First-principles data

compound  symmetry  system  theory  remark  result  expt.
titanium selenide (Ti₂Se)  C2/m, no. 12  (110) face, film 9.8 angstroms in thickness  HISS  -  calculated band-gap energy 0.00 eV  -
intermetallic RhCu₂  P3̄m1, no. 164  point defect Fe_Rh, 1 out of 9  r2SCAN meta-GGA  -  density of electronic states g(E) within roughly 0.4 eV on either side of the Fermi level 0.663 states/eV per atom; largest local magnetic moment (spin contribution) 3.191 μ_B  -
magnesium palladium antimonide (Mg₃Pd₄Sb)  R3̄m, no. 166  point defect V_Mg× (14-fold site), 32-atom supercell  HSE06 hybrid DFT  -  density of electronic states g(E) within roughly 0.4 eV on either side of the Fermi level 0.254 states/eV per atom  -
Al₃InP₃As  R3m, no. 160  -  r2SCAN meta-GGA  -  unit cell dimension a 3.981 angstrom; c-axis length 39.10 angstrom  -
sphalerite ZnTe  -  -  r2SCAN meta-GGA  -  unit cell dimension a 6.115 angstrom  a = 6.09 Å (zincblende, 300 K)
intermetallic Co₂Pd₂Ni₅  C2/m, no. 12  -  rMS-RPBEl  -  total magnetic moment per atom 0.88 Bohr magnetons per atom  -
intermetallic Y₃PdPtCd₄  Cm, no. 8  -  r2SCAN meta-GGA  -  crystal density 8.179 g/cc; average nearest-neighbor distance ⟨d_NN⟩ 2.851 angstrom; unit cell dimension a 13.62 angstrom; lattice constant b 4.000 angstrom; c-axis length 9.286 angstrom; β angle of the conventional unit cell 125.2 deg  -
Lu₂Si₂O₇  P2₁/m, no. 11  point defect V_O× (site 3 of 5), 44-atom supercell  HISS  -  calculated largest energy gap near the Fermi level 6.194 eV; calculated gap between the highest occupied and lowest unoccupied levels 6.194 eV  undoped Lu2Si2O7 (C2/m): optical gap 7.15 eV (10 K, exciton peak in synchrotron VUV luminescence excitation)
TaNbP2  Pc  (010) surface, 4.7 Å film  HSE06 hybrid DFT  -  calculated band-gap energy 0.00 eV  -
tantalum tungsten carbide (Ta₅WC₆)  C2/m, no. 12  -  MACE-MPA-0 (machine-learned potential)  -  lowest zone-center optical phonon frequency (negative if imaginary) -25.53 1/cm  -
Lu2ZrO5  -  (001) film, about 11 Å thick (on the ordered crystal's own axes), with La for the outermost Lu  vdW-DF2  -  E_vac − E_VBM 3.27 eV  -
CsBe2I5  C2  neutral Cs vacancy, 32-atom cell, from the pure elements  DFT (PBEsol)  -  formation enthalpy 4.31 eV  -
Sn₂S₂SeTe  Pm, no. 6  -  rev-vdW-DF2  -  density of electronic states g(E) within roughly 0.4 eV on either side of the Fermi level 0.237 states/eV per atom  -
intermetallic Co₃Al₄  R3m, no. 160  -  SevenNet-l3i5 (machine-learned potential)  -  volume 13.4 Å³/atom  -
Au14AgAl  P4/mmm  neutral Al-on-Au antisite (site 3 of 5), 32-atom cell, from the pure elements  HSE06 hybrid DFT  doubtful: it includes the strain energy of another functional's geometry  formation enthalpy -0.82 eV  -
LaCaPTe  R3m, no. 160  (112̄0) face, film 19.5 angstroms in thickness  HSE12  doubtful: it includes the strain energy of another functional's geometry  surface energy per unit area 0.92 J m⁻²  -